compound, space group, case, theory, remark, result, measured
Mg2AlNbO6, I4/m, -, r²SCAN, -, lowest optical phonon frequency at Γ (imaginary shown as negative) -263.8 cm^-1; average electronic part of the relative permittivity 4.173; orientationally averaged refractive index in the long-wavelength limit 2.043; optical anisotropy Δn (ne − no) -0.008, -
Ag2CuTaTe4, P-42m, at 6 gigapascals, r2SCAN+D3(BJ)-ATM, -, lowest optical phonon frequency at Γ (imaginary shown as negative) 31.89 cm^-1; average electronic part of the relative permittivity 9.546; orientationally averaged refractive index in the long-wavelength limit 3.090, -
NbAuAl, I4mm, -, PET-OMAD-S (machine-learned potential), -, formation energy from the elements -0.3 eV per atom, -
YNi2GeP, I4mm, -, r²SCAN, -, basal-plane ρe-ph at 300 K 22.47 micro-ohm cm; ρph(300 K) along c 11.04 micro-ohm cm; e-ph coupling constant 0.332; electron mean free path (EMFP) at 300 K 8.104 nm, -
ordered Mg0.25Hg0.5Zn0.25Se, R3m, "uniaxial ε_[0001] = +2.4%, ε⊥ = 0", HISS+SOC, -, calculated bandgap 1.1 eV, -
RuAsSe, P21/c, -, r²SCAN, without LO-TO splitting, highest-frequency Γ mode without LO–TO splitting 305 cm^-1, -
AsP7S12, P1, -, r2SCAN+D3(BJ), -, mh* (harmonic average over directions) 1.404 mₑ; ω_max(Γ) of the simulation cell 509.1 cm^-1; enthalpy of mixing ΔH_mix from the P21/c end members As2S3 and P2S3 -0.772 meV per atom, -
Sr2Ag8ZnHg, P-6m2, -, HSE, -, density of states within about 0.4 eV of the Fermi energy 0.323 states/eV per atom, -
ZnPdAu6, I4/mmm, -, r²SCAN, -, lowest optical phonon frequency at Γ (imaginary shown as negative) 49.82 cm^-1, -
Mg2Pd3Sb, P-3m1, (0001) in-plane biaxial strain of -2.4%, r2SCAN+SOC, -, density of states within about 0.2 eV of the Fermi energy 0.327 states/eV per atom; E_strained − E_unstrained 13.74 meV per atom; mean in-plane stress (negative in compression) -5.597 GPa, -
TlRbBi2S4, C2, -, HSE, -, average Tl-site bond length (6 nearest neighbors) 3.315 Å, -
Zr3ScV4Ge4, I4mm, -, r2SCAN+D3(BJ)-ATM, -, formation energy from the elements -0.8 eV per atom, -
In2Ga2P3Bi, Cmm2, -, mBJ, -, calculated bandgap 0.3 eV, -
GaBNAs, P-6m2, -, B3PW91, -, calculated bandgap 0.9 eV, -
InAl4SbAs4, Imm2, +1% biaxial strain in the (001) plane, GGA-PBEsol, -, calculated minimum direct band gap 0.847 eV, -
ScNiCu, Imma, -, TM, -, calculated bandgap 0.0 eV, -
ordered GaP0.75As0.25, P3m1, (11-20) in-plane biaxial strain of -1%, HSE, -, calculated bandgap 1.7 eV, "GaP0.75As0.25 (alloy, F-43m): band gap = 2.12 eV (300 K, indirect, single-crystal epitaxial film, optical measurement)"
MgCN2, P63/mmc, +4.5% shear deformation between [1-100] and [0001], OFR2, -, E_strained − E_unstrained 0.099 meV per atom; σ_shear 0.158 GPa, -
ordered In0.5Al0.5N, R3m, -, RS-DDH, -, calculated bandgap 1.8 eV, "In0.5Al0.5N (alloy, wurtzite, P63mc): optical gap = 2.56 eV (film, sputtered on sapphire, degenerate n-type 10^20-10^21 cm-3, Burstein-Moss shifted)"
V4GaGe, P4/mmm, -, SCAN, -, density of states within about 0.2 eV of the Fermi energy 0.700 states/eV per atom, -
NaBiW2O8, I-4, -, HSE, -, calculated minimum direct band gap 4.741 eV, "NaBiW2O8 (alloy, I41/a): band gap = 3.47 eV (optical absorption)"
ordered Mg0.25Hg0.75Te, P-43m, -, GGA-PBEsol, without LO-TO splitting, highest-frequency Γ mode without LO–TO splitting 241 cm^-1, -
CaMn2Bi2, P-3m1, -, r2SCAN+SOC, not the ground state, net magnetic moment μ 2.0 Bohr magnetons per atom, -
Cu2InScSe3S, P1, -, SevenNet-0 (machine-learned potential), -, Hill-averaged shear modulus GH 13.88 GPa; E_Hill 38.24 GPa; Voigt-Reuss-Hill Poisson ratio ν_VRH 0.378; longitudinal sound velocity vl (polycrystalline) 3.859 km/s; isotropic aggregate VS 1.711 km/s; Debye temperature from elastic constants 198.4 K, -
GaBAs2, P-4m2, at 9 gigapascals, GGA-PBEsol, -, lowest optical phonon frequency at Γ (imaginary shown as negative) 94.43 cm^-1; 300 K lattice thermal conductivity (LTC) transverse to the c axis 66.72 W/(m K), -
Pd5Pt, P4/mmm, -, HSE, doubtful: it relaxed to a cell whose proportions differ from the given one's by over 8%, formation energy from the elements 0.0 eV per atom, -
HgBe3S3Se, R3m, "uniaxial ε_[11-20] = +2%, ε⊥ = 0", GGA-PBEsol, doubtful, static k value 11, -
Mg2CuPt3Zn6, Imm2, -, SevenNet-l3i5 (machine-learned potential), -, isotropic aggregate VS 1.806 km/s; Debye temperature from elastic constants 238.8 K, -
FrAu3S2, C2/m, -, GGA-PBEsol, -, static k value 9, -
Pb3SnS4, R-3m, -, r²SCAN, -, lowest optical phonon frequency at Γ (imaginary shown as negative) -39.63 cm^-1, -
AlLaAgIn, F-43m, -, GGA-PBEsol, -, cell volume per atom 23 A^3/atom, -
SrN3Cl, P21/m, -, LDA, doubtful: it includes the strain energy of another functional's geometry, formation energy from the elements -1.2 eV per atom, -